tetragonal MoB
functional: LDA
volume per atom: 10.0 Å3/atom
experimental value: volume 10.23 Å³/atom (diffraction)

ordered CuIn$_{0.5}$Ga$_{0.5}$O$_{2}$ (space group No. 10), uniaxially strained by -3% along [100]
functional: PET-MAD-S 1.6 (machine-learned potential)
volume per atom: 12.0 Å3/atom